Calculated properties

## Ir4Cu3 [R3], under 20 GPa
DFT (PBEsol) results
atomic volume: 12 Å³ per atom

## Zr3V2Zn [P4/mmm]
DFT (PBEsol) results
remark: not the ground state; doubtful
atomic volume: 18 Å³ per atom

## TlPbTeI [R3m]
DFT (r2SCAN) results
atomic volume: 39 Å³ per atom

## Y2Mn2CSi2 [C2/m], under 1.5 GPa
HISS results
remark: doubtful
atomic volume: 17 Å³ per atom

## Cu5ZnAl2 [Cmmm]
DFT (PBEsol) results
atomic volume: 12 Å³ per atom

## ZrV2S4Se2 [P-3m1]
rVV10 results
atomic volume: 21 Å³ per atom

## CaWO4 [I41/a]
r2SCANh results
atomic volume: 13 Å³ per atom
experimental value: volume = 13.04 Å³/atom (298 K, diffraction)

## Sc8Si3C3 [C2]
hybrid DFT (HSE06) results
atomic volume: 17 Å³ per atom

## CuAu-I GaAlAs2, -1.5% isotropic strain within the (100) plane
DFT (PBEsol) results
atomic volume: 23 Å³ per atom

## cubic perovskite BaMoO3 [Pm-3m], -2% uniaxial strain along [111]
SG4 results
atomic volume: 13 Å³ per atom

## Ba2RuAgC [P4/mmm]
DFT (PBEsol) results
atomic volume: 25 Å³ per atom

## YPt6Sb [P4/mmm]
MACE-MPA-0 (machine-learned potential) results
atomic volume: 17 Å³ per atom

## Zr3N [P6322]
DFT (r2SCAN) results
atomic volume: 18 Å³ per atom

## Zn3S2Te [I-4m2]
DFT (r2SCAN) results
atomic volume: 22 Å³ per atom

## Co3IrGeSi3 [R3]
r2SCAN+rVV10 results
atomic volume: 12 Å³ per atom

## V3Zn [P4/mmm]
DFT (r2SCAN) results
atomic volume: 13 Å³ per atom

## Ag2HgGeTe4 [I-42m], +1.5% isotropic strain within the (100) plane
DFT (r2SCAN) results
atomic volume: 33 Å³ per atom

## RbMgSbCl6 [P312]
r2SCAN+rVV10 results
atomic volume: 31 Å³ per atom

## InGaAl2Sb3As [Cm]
DFT (PBEsol) results
atomic volume: 29 Å³ per atom

## Ni4SiGe [Imma]
hybrid DFT (HSE06) results
atomic volume: 12 Å³ per atom

## MgZn2S3 [P3m1], under 0.5 GPa
DFT (LDA) results
atomic volume: 20 Å³ per atom

## antiperovskite Ni3ZnC, +1.6% isotropic strain within the (001) plane
DFT (LDA) results
atomic volume: 10 Å³ per atom

## Cd3HgS3Se [P3m1]
DFT (r2SCAN) results
atomic volume: 26 Å³ per atom

## SrAu2P [I-4m2]
optB88-vdW results
atomic volume: 24 Å³ per atom